Relaxed structures from a DFT study of Re on Sr's site in SrTiO3 (Pm-3m)

They can include metastable forms and reference structures, such as a clean host or a free molecule. Learned potentials proposed many of the starting structures, and made any amorphous part.

A periodic cell (O36ReSr11Ti12, charge +2, atomic moments summing to 2.8 μB), relaxed in r2SCAN with forces of up to 0.15 eV/Å left:
60
Lattice="3.9067 7.8133 3.9067 3.9067 3.9067 -7.8133 -3.9067 7.8133 -3.9067" pbc="T T T"
O 1.871 7.81 -9.579
O 1.747 9.964 -7.903
O 2.411 5.416 -7.773
Sr 3.931 11.699 -7.785
O 2.07 13.51 -7.828
Sr -0.024 11.729 -7.6
Re 3.704 4.111 -6.829
O 3.845 17.79 -6.29
O 1.93 7.797 -6.125
O 3.852 9.748 -6.036
O 2.048 15.616 -5.993
O 1.988 3.897 -5.803
O 3.897 5.814 -5.761
Ti 1.806 5.98 -5.801
O -1.937 7.8 -5.81
Ti -1.99 9.758 -5.779
O -0.015 9.77 -5.783
Ti 1.948 9.788 -5.847
Ti 5.844 9.806 -5.779
O 1.936 11.71 -5.753
Ti 2.009 13.653 -5.783
O 5.821 7.79 -5.75
O 3.944 13.624 -5.641
O 1.798 6.012 -3.96
O 2.102 17.487 -3.98
Sr -0.087 7.848 -3.874
Sr 3.896 7.802 -3.874
O 2.036 9.601 -3.936
O 5.587 9.807 -3.947
O -2.019 9.952 -3.937
Sr 0 11.73 -3.886
Sr 3.88 11.702 -3.885
O 1.808 13.763 -3.928
Sr 3.832 15.645 -3.868
O -2.2 7.846 -2.335
O 3.905 13.651 -2.173
O 1.909 3.936 -2.109
O 3.901 5.888 -2.07
O -0.024 9.699 -2.05
O 1.928 11.671 -2.098
Ti -1.91 5.784 -1.931
O -0.069 5.939 -1.863
Ti 1.992 5.877 -1.879
Ti 5.79 9.671 -1.922
Ti -1.884 9.846 -1.886
Ti 1.954 9.769 -1.945
O -0.035 13.602 -1.879
Ti 1.858 13.706 -1.874
O 1.952 7.811 -1.841
O 3.897 9.742 -1.828
Sr 0.035 3.9 0.004
O 2.021 5.72 -0.024
O 1.818 9.874 0.025
Sr 0.031 11.737 0.011
Sr 3.93 11.693 -0.001
O 2.124 13.461 -0.048
Sr 3.89 7.781 0.061
O 3.908 9.821 1.737
O 1.909 7.785 1.754
Ti 2.012 9.684 1.937

A periodic cell (O36ReSr11Ti12, charge +5), relaxed in HSE06 with forces of up to 0.15 eV/Å left:
60
Lattice="3.9067 7.8133 3.9067 3.9067 3.9067 -7.8133 -3.9067 7.8133 -3.9067" pbc="T T T"
O 1.351 11.732 -10.003
Ti 1.836 13.86 -9.821
Ti 2.013 9.576 -9.641
O 2.111 9.774 -7.859
O 1.858 13.591 -7.881
Sr -0.021 11.745 -7.808
Re 3.91 18.937 -7.256
O 2.524 3.898 -6.09
Ti 1.942 6.029 -5.956
O -1.791 7.848 -5.981
O -0.002 9.935 -6.011
O 5.677 11.744 -5.997
Ti 1.841 13.605 -5.976
O 3.887 13.816 -6.048
O 1.805 15.625 -5.968
O 3.891 6.213 -5.924
O 1.79 7.856 -5.877
O 2.069 11.732 -5.898
Ti 5.619 13.614 -5.891
Ti -1.738 9.776 -5.821
Ti 2.097 9.812 -5.782
O -0.037 13.529 -5.832
O 3.929 9.675 -5.702
O 3.92 17.401 -5.731
O 2.012 5.789 -3.973
Sr 0.001 7.871 -3.954
O 2.085 13.679 -3.989
O 5.683 13.783 -3.969
Sr 3.832 7.825 -3.907
O 1.855 9.8 -3.936
O -1.792 9.894 -3.931
O 6.451 9.978 -3.949
Sr 0.034 11.729 -3.929
Sr 3.897 11.751 -3.923
Sr 3.882 15.615 -3.901
O -0.017 13.745 -2.355
O -0.121 6.084 -2.207
O 4.015 9.945 -2.189
Ti 1.932 13.728 -2.161
Ti 1.893 5.857 -2.1
O -1.708 3.868 -2.028
O 1.663 3.86 -2.018
O 2.05 7.795 -2.015
O 0.011 9.642 -1.866
Ti 1.864 9.796 -1.94
O 1.851 11.748 -1.929
O -1.835 11.776 -1.907
O 3.9 13.553 -1.881
Ti 5.768 9.619 -1.828
O 1.756 5.846 -0.072
Sr -0.01 7.809 -0.081
Sr 3.837 7.775 -0.119
Sr -0.029 11.672 -0.091
Sr 3.881 11.741 -0.099
O 1.358 13.876 -0.052
Sr 0.045 3.927 -0.007
O 2.178 9.762 -0.005
O 5.636 9.779 -0.019
Ti 2.038 5.936 1.74
O 3.902 8.418 3.289

A periodic cell (O36ReSr11Ti12, charge +4, net moment 1 μB), relaxed in HSE06 with forces of up to 0.27 eV/Å left:
60
Lattice="3.9067 7.8133 3.9067 3.9067 3.9067 -7.8133 -3.9067 7.8133 -3.9067" pbc="T T T"
O 1.451 11.722 -9.996
Ti 1.842 13.803 -9.827
Ti 2.015 9.623 -9.682
O 2.102 9.788 -7.869
Sr -0.015 11.75 -7.852
O 1.85 13.598 -7.875
Re 3.904 18.966 -7.283
O 2.433 3.898 -6.087
O 3.884 13.83 -6.057
Ti 1.944 5.981 -5.959
O -1.775 7.859 -5.996
O 0.004 9.95 -6.03
O 5.658 11.75 -6.001
Ti 1.848 13.608 -5.959
O 1.808 15.633 -5.968
O 3.891 6.181 -5.94
O 1.794 7.845 -5.876
O 2.085 11.732 -5.887
Ti 5.618 13.624 -5.894
Ti -1.733 9.784 -5.834
Ti 2.081 9.796 -5.795
O -0.032 13.525 -5.819
O 3.913 17.435 -5.752
O 3.921 9.663 -5.711
O 2.017 5.801 -3.967
O 2.081 13.677 -3.976
O 5.663 13.795 -3.977
Sr -0.033 7.847 -3.938
Sr 3.841 7.803 -3.917
O 1.838 9.789 -3.94
O -1.77 9.897 -3.946
O 6.363 9.961 -3.941
Sr 0.03 11.733 -3.914
Sr 3.923 11.735 -3.911
Sr 3.883 15.631 -3.922
O -0.012 13.753 -2.321
O -0.083 6.065 -2.176
O 3.971 9.919 -2.182
Ti 1.898 5.852 -2.076
Ti 1.931 13.736 -2.11
O -1.726 3.885 -2.038
O 1.658 3.857 -2.013
O 2.057 7.795 -2.007
O 0.008 9.635 -1.857
Ti 5.753 9.655 -1.871
Ti 1.873 9.791 -1.939
O 1.85 11.743 -1.941
O -1.844 11.761 -1.92
O 3.899 13.545 -1.867
O 1.774 5.842 -0.057
Sr -0.013 7.805 -0.073
Sr 3.854 7.778 -0.108
Sr -0.032 11.707 -0.093
Sr 3.88 11.735 -0.087
Sr 0.035 3.932 -0.005
O 2.188 9.758 0.001
O 5.642 9.794 -0.032
O 1.446 13.866 -0.042
Ti 2.042 5.924 1.795
O 3.901 8.448 3.265

A periodic cell (O36ReSr11Ti12, charge +3, net moment 2 μB), relaxed in HSE06 with forces of up to 0.12 eV/Å left:
60
Lattice="3.9067 7.8133 3.9067 3.9067 3.9067 -7.8133 -3.9067 7.8133 -3.9067" pbc="T T T"
Ti 1.86 9.857 -9.718
O 1.99 11.749 -9.656
O 2.016 15.675 -9.653
O 0.022 9.732 -9.429
Sr 3.837 7.744 -7.863
O 2.129 9.736 -7.802
Sr -0.006 11.765 -7.836
O 1.855 13.674 -7.78
Sr 3.877 15.628 -7.822
Ti 2.031 5.824 -5.951
O -0.053 9.74 -5.988
Ti 1.884 13.647 -5.954
O 3.99 13.603 -6.014
O 3.925 5.94 -5.937
Ti 1.944 9.741 -5.866
Ti -1.911 9.801 -5.879
O 1.945 11.706 -5.864
O 1.998 15.661 -5.934
O 1.927 3.946 -5.752
O 1.954 7.858 -5.801
O 0.002 13.628 -5.729
O -0.029 5.911 -5.633
O 3.929 9.787 -5.639
Sr 3.973 11.707 -3.96
O 2.086 5.853 -3.861
Sr -0.017 7.842 -3.929
Sr 3.857 7.764 -3.919
O 1.808 9.817 -3.876
O 6.44 10.118 -3.926
Sr 0.018 11.723 -3.948
O 2.155 13.672 -3.893
Sr 3.909 15.621 -3.933
O -1.712 9.835 -3.834
O 5.65 13.755 -3.847
O -0.055 5.918 -2.195
O 4.003 9.779 -2.193
O -0.006 13.806 -2.201
Ti 1.838 5.88 -2.06
Ti 2.105 13.594 -2.068
Ti -1.979 9.728 -2.03
Ti 1.913 9.749 -1.991
O 1.773 3.836 -1.94
O 1.972 7.809 -1.949
Ti 5.897 9.821 -1.949
O 1.789 15.593 -1.878
O 0.066 9.772 -1.765
O 1.95 11.759 -1.842
O 0.01 1.492 -1.392
Re -0.002 15.224 -0.915
Sr 3.926 7.823 -0.221
Sr -0.047 7.829 -0.051
Sr 3.938 11.718 -0.064
O 1.725 5.817 0.004
O 2.241 9.715 0.044
O 5.643 9.735 0.05
O 1.362 14.012 -0.037
Ti 1.818 5.76 1.813
Ti 1.891 9.807 1.884
O 2.047 11.704 1.872
O 2.124 7.771 2.031

A periodic cell (O36ReSr11Ti12, charge +2, net moment 3 μB), relaxed in HSE06 with forces of up to 0.13 eV/Å left:
60
Lattice="3.9067 7.8133 3.9067 3.9067 3.9067 -7.8133 -3.9067 7.8133 -3.9067" pbc="T T T"
O 2.009 11.695 -9.664
O 0.027 9.683 -9.637
O 1.776 13.754 -7.862
O 2.062 9.665 -7.803
Sr 0.009 11.692 -7.844
O 3.924 5.712 -6.276
O 0.027 9.751 -5.997
O 1.955 11.714 -5.964
O 3.932 13.646 -6.024
Ti 1.969 9.805 -5.931
Ti 1.869 13.661 -5.861
Ti 5.849 9.707 -5.768
Ti -1.881 9.78 -5.798
O 3.934 9.825 -5.781
O 0.017 13.659 -5.752
O 1.955 15.614 -5.753
O 0.057 5.804 -5.746
Ti 1.872 5.947 -5.712
O 2.019 7.787 -5.746
O 6.013 11.714 -5.47
Sr -0.03 3.943 -3.903
O 2.125 5.691 -3.938
Sr -0.02 7.827 -3.883
Sr 3.903 7.836 -3.86
O 5.915 9.503 -3.915
O -1.667 9.702 -3.914
O 1.866 9.853 -3.902
Sr 0.011 11.731 -3.906
Sr 3.823 11.723 -3.9
Re 7.125 12.417 -3.919
O 2.066 13.574 -3.923
O 5.772 13.757 -3.919
Sr 3.872 15.64 -3.914
O 6.033 11.707 -2.349
O 1.979 7.796 -2.085
O 3.94 9.807 -2.061
O 0.02 13.607 -2.065
O 2.036 15.598 -2.092
Ti -2.021 5.937 -2.033
O 0.037 5.86 -2.046
Ti -1.895 9.757 -1.982
Ti 1.975 9.797 -2.032
Ti 1.91 5.892 -1.864
Ti 5.859 9.708 -1.946
O 1.969 11.685 -1.852
Ti 1.869 13.73 -1.939
O 1.932 3.881 -1.843
O 0.012 9.76 -1.804
O 0.028 1.789 -1.571
Sr 0.013 3.987 -0.021
O 1.881 6.019 0.017
Sr -0.039 7.801 -0.044
Sr 3.936 7.795 0.037
O 2.141 9.589 0.022
O 5.733 9.904 -0.018
Sr -0.016 11.747 -0.044
O 1.907 13.72 -0.002
O 1.914 3.888 1.826
Ti 1.851 9.854 1.791
O 2.023 11.672 1.834

A periodic cell (O36ReSr11Ti12, charge +1, net moment 2 μB), relaxed in HSE06 with forces of up to 0.30 eV/Å left:
60
Lattice="3.9067 7.8133 3.9067 3.9067 3.9067 -7.8133 -3.9067 7.8133 -3.9067" pbc="T T T"
O 2.01 11.701 -9.651
O 0.018 9.683 -9.632
O 2.061 9.658 -7.816
Sr -0.001 11.689 -7.84
O 1.792 13.762 -7.846
Re 3.145 4.677 -7.72
O 3.959 5.776 -6.18
O 3.931 13.649 -6.051
O 0.024 9.758 -5.994
O 1.963 11.715 -5.965
Ti 1.961 9.75 -5.938
Ti 1.889 13.635 -5.893
O 0.026 5.807 -5.758
Ti 1.914 5.886 -5.824
Ti 5.876 9.743 -5.79
Ti -1.919 9.758 -5.809
O 3.936 9.815 -5.78
O 0.011 13.655 -5.76
O 2.011 7.818 -5.735
O 1.958 15.598 -5.73
O 5.98 11.724 -5.425
Sr -0.011 3.953 -3.936
O 2.106 5.702 -3.928
O -2 5.924 -3.912
Sr 0.014 7.788 -3.929
Sr 3.903 7.816 -3.903
O 5.916 9.492 -3.897
O -1.64 9.695 -3.898
O 1.864 9.868 -3.896
Sr 0.011 11.735 -3.927
Sr 3.806 11.702 -3.919
O 2.06 13.561 -3.922
O 5.685 13.871 -3.943
Sr 3.862 15.643 -3.914
O 5.978 11.674 -2.248
O 1.98 7.797 -2.093
O 3.936 9.781 -2.063
O 0.022 13.606 -2.068
O 2.032 15.608 -2.096
Ti -2.019 5.94 -2.045
O 0.031 5.861 -2.042
Ti 5.85 9.68 -1.972
Ti -1.878 9.762 -2.005
Ti 1.974 9.779 -2.026
Ti 1.908 13.717 -1.951
Ti 1.927 5.878 -1.934
O 1.932 3.89 -1.83
O 0.036 9.751 -1.781
O 1.97 11.681 -1.833
O 0.023 1.831 -1.521
Sr -0.005 11.749 -0.053
Sr 0.036 4.016 -0.027
O 1.886 6.03 0.03
Sr -0.03 7.782 -0.045
Sr 3.942 7.767 0.024
O 2.163 9.561 0.031
O 5.714 9.889 0.018
O 1.95 3.895 1.834
Ti 1.869 9.854 1.805
O 2.021 11.684 1.783

A periodic cell (O36ReSr11Ti12, charge +1), relaxed in HSE06 with forces of up to 0.12 eV/Å left:
60
Lattice="3.9067 7.8133 3.9067 3.9067 3.9067 -7.8133 -3.9067 7.8133 -3.9067" pbc="T T T"
Ti 1.871 9.781 -9.817
Ti 1.921 13.563 -9.767
O 0.091 9.637 -9.527
O 1.669 13.634 -7.894
Sr 3.845 15.719 -7.861
O 2.16 9.725 -7.784
Sr -0.04 11.649 -7.782
Sr 3.863 11.689 -7.844
O 3.912 5.632 -6.353
O 3.928 13.749 -6.122
O 0.049 9.759 -6.015
O 1.94 15.668 -6.024
Ti 1.898 5.837 -5.912
O -1.805 7.785 -5.903
Ti 1.899 9.71 -5.923
Ti 5.791 9.747 -5.887
O 1.993 11.744 -5.894
Ti 1.864 13.633 -5.871
O 2.158 3.867 -5.793
O 0.055 5.763 -5.797
O 2.039 7.808 -5.802
O 5.811 7.856 -5.753
Ti -2.041 9.688 -5.698
O 5.878 11.792 -5.653
O 0.003 13.643 -5.718
O 3.954 9.811 -5.626
O 2.087 13.715 -3.986
O 5.704 13.849 -3.976
O 2.126 5.829 -3.901
Sr -0.019 7.774 -3.932
Sr 3.836 7.81 -3.878
O -1.626 9.791 -3.887
O 1.796 9.784 -3.879
O 6.291 10.192 -3.857
Sr -0.018 11.72 -3.921
Sr 3.716 11.726 -3.933
Sr 3.834 15.611 -3.886
Re 6.776 12.146 -3.783
O 3.971 9.826 -2.168
O 0.065 5.887 -2.068
O 0.048 13.625 -2.138
O -1.783 3.9 -2.041
Ti 1.893 5.851 -2.028
O 1.998 7.815 -1.965
Ti 1.882 9.774 -2.01
O 1.879 3.849 -1.913
O -1.845 7.787 -1.901
Ti 5.783 9.714 -1.868
O 1.957 11.705 -1.946
Ti 1.857 13.707 -1.911
O 0.014 9.772 -1.734
O -0.001 1.666 -1.45
Sr 3.876 11.757 -0.058
Sr -0.024 3.92 -0.036
Sr 3.865 7.756 0.037
O 2.23 9.71 0.015
O 5.652 9.724 0.009
O 1.911 13.643 -0.011
O 1.832 5.943 0.083
Ti 1.859 9.86 1.815

A periodic cell (O36ReSr11Ti12, charge +2, net moment 1 μB), relaxed in HSE06 with forces of up to 0.10 eV/Å left:
60
Lattice="3.9067 7.8133 3.9067 3.9067 3.9067 -7.8133 -3.9067 7.8133 -3.9067" pbc="T T T"
Ti 1.823 9.874 -9.811
O 1.999 11.746 -9.642
O 1.981 15.657 -9.638
O 0.033 9.736 -9.439
Sr 3.836 7.756 -7.871
Sr 3.851 11.72 -7.862
Sr -0.012 11.756 -7.852
O 2.126 9.738 -7.779
O 1.851 13.662 -7.768
Ti 2.011 5.818 -5.957
O -0.049 9.74 -5.983
O 3.995 13.606 -6.015
O 3.916 5.94 -5.921
Ti 1.948 9.736 -5.916
Ti -1.926 9.8 -5.917
Ti 1.879 13.651 -5.95
O 2.015 15.662 -5.929
O 1.954 7.854 -5.785
O 1.952 11.71 -5.839
O 1.921 3.948 -5.734
O 0.016 13.64 -5.716
O -0.03 5.909 -5.63
O 3.931 9.785 -5.644
Sr -0.031 7.846 -3.952
Sr 0.01 11.722 -3.967
Sr 3.955 11.715 -3.982
Sr 3.905 15.628 -3.954
Sr 3.841 7.763 -3.921
O 1.805 9.804 -3.859
O 6.378 10.083 -3.926
O 2.148 13.683 -3.88
O 2.09 5.856 -3.845
O -1.712 9.838 -3.815
O 5.647 13.76 -3.839
O -0.038 5.92 -2.173
O 4.023 9.772 -2.208
O 0.001 13.712 -2.134
O -1.859 3.898 -2.033
Ti 1.831 5.883 -2.047
Ti -2.002 9.736 -2.037
Ti 1.898 9.747 -2.008
Ti 5.879 9.82 -2.038
Ti 2.083 13.593 -2.047
O 1.794 3.848 -1.931
O 1.978 7.811 -1.924
O 1.991 11.743 -1.852
O 1.81 15.6 -1.871
O 0.068 9.779 -1.751
O 0.012 1.572 -1.437
Re 0.003 15.279 -0.929
Sr 3.925 7.798 -0.144
Sr 3.941 11.72 -0.068
O 1.749 5.81 0.022
O 2.251 9.725 0.045
Sr -0.034 11.728 -0.033
O 1.445 13.967 -0.026
O 5.649 9.743 0.062
Ti 1.845 5.762 1.841
Ti 1.906 9.809 1.862
O 2.112 7.779 2.025

A periodic cell (O36ReSr11Ti12, charge +5), relaxed in DD-RSH-CAM with forces of up to 0.23 eV/Å left:
60
Lattice="3.9067 7.8133 3.9067 3.9067 3.9067 -7.8133 -3.9067 7.8133 -3.9067" pbc="T T T"
O 1.346 11.724 -10.005
Ti 1.839 13.865 -9.824
Ti 2.007 9.571 -9.639
O 2.109 9.767 -7.859
O 1.857 13.601 -7.887
Sr -0.017 11.746 -7.808
Re 3.912 18.925 -7.244
O 2.535 3.887 -6.089
Ti 1.945 6.036 -5.956
O -1.787 7.846 -5.974
O 0.007 9.922 -6.001
O 5.682 11.746 -5.997
Ti 1.843 13.612 -5.979
O 3.875 13.804 -6.04
O 1.807 15.623 -5.956
O 3.893 6.208 -5.932
O 1.804 7.856 -5.874
O 2.055 11.734 -5.902
Ti 5.608 13.615 -5.89
Ti -1.729 9.774 -5.82
Ti 2.093 9.817 -5.79
O -0.041 13.543 -5.846
O 3.929 9.691 -5.715
O 3.921 17.396 -5.727
O 2.007 5.798 -3.976
O 2.069 13.679 -3.99
O 5.68 13.777 -3.969
Sr 3.837 7.832 -3.911
Sr 0.009 7.864 -3.948
O 1.873 9.805 -3.935
O -1.799 9.891 -3.934
O 6.459 9.979 -3.938
Sr 0.028 11.733 -3.933
Sr 3.888 11.748 -3.91
Sr 3.883 15.607 -3.895
O -0.017 13.75 -2.348
O -0.121 6.061 -2.201
O 4.021 9.943 -2.167
Ti 1.925 13.731 -2.166
Ti 1.898 5.857 -2.1
O -1.72 3.863 -2.021
O 1.688 3.862 -2.024
O 2.038 7.798 -2.023
O 0.014 9.655 -1.88
Ti 1.862 9.799 -1.946
O -1.843 11.78 -1.92
O 1.855 11.751 -1.938
O 3.901 13.563 -1.892
Ti 5.778 9.614 -1.821
O 1.769 5.858 -0.073
Sr -0.01 7.814 -0.091
Sr 3.825 7.778 -0.126
Sr -0.03 11.668 -0.096
Sr 3.878 11.744 -0.106
Sr 0.056 3.936 -0.01
O 2.152 9.766 -0.006
O 5.652 9.773 -0.013
O 1.353 13.875 -0.042
Ti 2.033 5.94 1.739
O 3.901 8.392 3.315

A periodic cell (O36ReSr11Ti12, charge +4, net moment 1 μB), relaxed in DD-RSH-CAM with forces of up to 0.16 eV/Å left:
60
Lattice="3.9067 7.8133 3.9067 3.9067 3.9067 -7.8133 -3.9067 7.8133 -3.9067" pbc="T T T"
O 1.452 11.715 -9.989
Ti 1.841 13.811 -9.832
Ti 2.011 9.617 -9.677
O 2.101 9.784 -7.87
O 1.849 13.607 -7.881
Sr -0.012 11.75 -7.848
Re 3.905 18.963 -7.279
O 2.436 3.89 -6.078
O 3.87 13.822 -6.052
Ti 1.948 5.992 -5.958
O -1.772 7.856 -5.99
O 0.018 9.937 -6.021
O 5.663 11.755 -5.998
Ti 1.849 13.613 -5.961
O 1.806 15.633 -5.962
O 3.893 6.176 -5.943
O 1.811 7.848 -5.88
O 2.069 11.736 -5.896
Ti 5.599 13.626 -5.894
Ti -1.713 9.781 -5.835
Ti 2.082 9.803 -5.8
O -0.032 13.539 -5.837
O 3.914 17.436 -5.754
O 3.923 9.679 -5.721
O 2.013 5.804 -3.968
O -1.771 9.894 -3.95
O 2.063 13.682 -3.976
O 5.66 13.789 -3.977
Sr -0.017 7.839 -3.939
Sr 3.832 7.808 -3.925
O 1.857 9.795 -3.941
O 6.362 9.956 -3.933
Sr 0.033 11.74 -3.916
Sr 3.905 11.735 -3.904
Sr 3.882 15.624 -3.917
O -0.014 13.752 -2.312
O -0.082 6.042 -2.168
O 3.976 9.916 -2.156
Ti 1.904 5.853 -2.077
Ti 1.925 13.735 -2.118
O -1.74 3.881 -2.034
O 1.686 3.856 -2.017
O 2.043 7.796 -2.011
Ti 1.87 9.791 -1.95
O 0.008 9.645 -1.87
Ti 5.761 9.648 -1.862
O 1.853 11.742 -1.941
O -1.85 11.765 -1.93
O 3.9 13.553 -1.878
O 1.79 5.85 -0.06
Sr -0.008 7.804 -0.074
Sr 3.841 7.771 -0.116
Sr -0.039 11.702 -0.099
Sr 3.88 11.74 -0.09
Sr 0.047 3.945 0.002
O 2.159 9.764 -0.002
O 5.657 9.789 -0.028
O 1.445 13.856 -0.032
Ti 2.037 5.931 1.79
O 3.902 8.431 3.281

A periodic cell (O36ReSr11Ti12, charge +3, net moment 2 μB), relaxed in DD-RSH-CAM:
60
Lattice="3.9067 7.8133 3.9067 3.9067 3.9067 -7.8133 -3.9067 7.8133 -3.9067" pbc="T T T"
Ti 1.857 9.864 -9.707
O 1.988 11.749 -9.653
O 2.01 15.681 -9.665
O 0.024 9.735 -9.435
Sr 3.834 7.742 -7.861
O 2.115 9.743 -7.802
Sr -0.009 11.771 -7.83
O 1.873 13.674 -7.779
Sr 3.873 15.628 -7.821
O -0.053 9.733 -5.966
Ti 1.887 13.645 -5.951
O 3.99 13.598 -5.998
Ti 2.029 5.824 -5.944
O 3.924 5.945 -5.914
Ti 1.946 9.741 -5.862
Ti -1.91 9.797 -5.871
O 1.94 11.707 -5.865
O 2 15.663 -5.931
O 1.956 7.86 -5.805
O 1.932 3.946 -5.744
O 3.931 9.789 -5.66
O 0.008 13.638 -5.743
O -0.035 5.906 -5.649
Sr 0.014 11.713 -3.96
Sr 3.979 11.705 -3.957
O 2.07 5.857 -3.858
Sr -0.016 7.838 -3.926
Sr 3.852 7.761 -3.912
O 1.824 9.813 -3.879
O 6.439 10.116 -3.935
O 2.142 13.671 -3.894
Sr 3.919 15.621 -3.939
O -1.732 9.833 -3.833
O 5.668 13.752 -3.842
O -0.054 5.915 -2.178
O 4.008 9.78 -2.175
O -0.007 13.816 -2.199
Ti 1.836 5.883 -2.056
Ti 2.104 13.594 -2.075
Ti -1.983 9.732 -2.025
Ti 1.911 9.753 -1.994
O 1.781 3.832 -1.938
O 1.969 7.812 -1.95
Ti 5.904 9.824 -1.938
O 1.951 11.76 -1.855
O 1.785 15.585 -1.874
O 0.066 9.774 -1.785
O 0.008 1.484 -1.428
Re -0.001 15.218 -0.92
Sr 3.928 7.834 -0.226
Sr -0.054 7.838 -0.056
Sr 3.943 11.715 -0.063
O 1.738 5.819 0
O 2.216 9.716 0.044
O 1.363 14.008 -0.048
O 5.663 9.736 0.054
Ti 1.818 5.764 1.804
Ti 1.89 9.804 1.888
O 2.043 11.695 1.884
O 2.129 7.764 2.033

A periodic cell (O36ReSr11Ti12, charge +2, net moment 3 μB), relaxed in DD-RSH-CAM with forces of up to 0.14 eV/Å left:
60
Lattice="3.9067 7.8133 3.9067 3.9067 3.9067 -7.8133 -3.9067 7.8133 -3.9067" pbc="T T T"
O 0.028 9.686 -9.651
O 2.01 11.693 -9.677
O 1.786 13.74 -7.864
O 2.051 9.677 -7.8
Sr 0.007 11.692 -7.842
O 3.919 5.714 -6.276
O 0.027 9.754 -5.984
O 1.955 11.714 -5.951
O 3.932 13.648 -6.015
Ti 1.97 9.806 -5.922
Ti 1.874 13.66 -5.863
O 0.057 5.809 -5.755
O 2.013 7.789 -5.755
Ti 5.854 9.704 -5.774
Ti -1.878 9.775 -5.798
O 3.936 9.821 -5.791
O 0.018 13.658 -5.763
O 1.952 15.613 -5.766
Ti 1.868 5.953 -5.716
O 6.012 11.717 -5.469
Sr -0.031 3.945 -3.904
O 2.111 5.704 -3.942
O -1.982 5.89 -3.908
Sr -0.024 7.829 -3.879
Sr 3.907 7.837 -3.858
O 5.907 9.51 -3.917
O -1.677 9.71 -3.914
O 1.88 9.843 -3.9
Sr 0.013 11.73 -3.904
Sr 3.815 11.721 -3.899
Re 7.123 12.419 -3.919
O 2.054 13.586 -3.923
O 5.776 13.754 -3.919
Sr 3.861 15.651 -3.914
O 6.029 11.713 -2.349
O 1.98 7.795 -2.071
O 3.941 9.803 -2.052
O 0.022 13.607 -2.052
O 2.032 15.598 -2.08
Ti -2.015 5.932 -2.029
O 0.041 5.859 -2.032
Ti 5.864 9.706 -1.958
Ti -1.893 9.752 -1.988
Ti 1.978 9.791 -2.027
O 1.931 3.879 -1.85
Ti 1.92 5.887 -1.867
O 1.97 11.683 -1.864
Ti 1.874 13.725 -1.934
O 0.013 9.758 -1.818
O 0.024 1.792 -1.569
Sr 0.015 3.995 -0.021
O 1.892 6.007 0.016
Sr -0.044 7.797 -0.049
Sr 3.936 7.796 0.035
O 2.129 9.603 0.026
O 5.746 9.891 -0.021
Sr -0.018 11.749 -0.048
O 1.918 3.886 1.838
Ti 1.847 9.857 1.794
O 2.017 11.672 1.842

A periodic cell (O36ReSr11Ti12, charge +1, net moment 2 μB), relaxed in DD-RSH-CAM with forces of up to 0.11 eV/Å left:
60
Lattice="3.9067 7.8133 3.9067 3.9067 3.9067 -7.8133 -3.9067 7.8133 -3.9067" pbc="T T T"
O 2.008 11.696 -9.669
O 0.022 9.689 -9.647
O 2.051 9.672 -7.806
Sr -0.005 11.688 -7.84
O 1.803 13.745 -7.845
Re 3.142 4.679 -7.723
O 3.954 5.775 -6.181
O 0.025 9.758 -5.981
O 1.962 11.718 -5.95
O 3.932 13.651 -6.038
Ti 1.961 9.756 -5.928
Ti 1.895 13.642 -5.891
O 0.029 5.81 -5.768
Ti 1.91 5.895 -5.826
Ti 5.881 9.738 -5.792
Ti -1.917 9.755 -5.808
O 3.94 9.811 -5.794
O 0.017 13.652 -5.774
O 2.007 7.818 -5.749
O 1.956 15.604 -5.746
O 5.981 11.723 -5.434
Sr -0.013 3.95 -3.932
O 2.091 5.715 -3.934
O -1.976 5.902 -3.909
Sr 0.007 7.799 -3.923
Sr 3.905 7.815 -3.903
O 5.906 9.506 -3.899
O -1.66 9.706 -3.9
O 1.881 9.851 -3.89
Sr 0.014 11.732 -3.92
Sr 3.797 11.703 -3.923
O 2.05 13.574 -3.92
O 5.689 13.859 -3.94
Sr 3.854 15.651 -3.916
O 5.974 11.685 -2.25
O 1.983 7.792 -2.079
O 3.937 9.78 -2.05
O 0.024 13.606 -2.056
O 2.032 15.605 -2.084
Ti -2.014 5.933 -2.04
O 0.038 5.857 -2.03
Ti 5.854 9.687 -1.977
Ti -1.881 9.756 -2.005
Ti 1.975 9.775 -2.019
Ti 1.933 5.875 -1.934
Ti 1.908 13.716 -1.946
O 1.938 3.886 -1.841
O 0.034 9.75 -1.796
O 1.975 11.678 -1.848
O 0.02 1.829 -1.529
Sr -0.034 7.784 -0.054
Sr -0.011 11.752 -0.059
Sr 0.036 4.021 -0.034
O 1.899 6.016 0.027
Sr 3.941 7.771 0.023
O 2.149 9.578 0.039
O 5.73 9.876 0.014
O 1.948 3.889 1.843
Ti 1.866 9.855 1.816
O 2.014 11.683 1.799
